DFT results

Formula; Symmetry; Method; Remark; Result; lab value
HfZr4S10; R-3m; MACE-MPA-0 (machine-learned potential); without LO-TO splitting; highest zone-center phonon 326 cm⁻¹; -
InGa3TeSe3; P3m1; r2SCAN+D4; -; volume 27.3 Å³ per atom; -
AsGa2AlN4; P-42m; PBEsol; without LO-TO splitting; highest zone-center phonon 636 cm⁻¹; -
SiZrO4; Cmmm; PBEsol; -; volume 10.2 Å³ per atom; SiZrO4 (I41/amd): volume 10.97 Å³/atom (diffraction)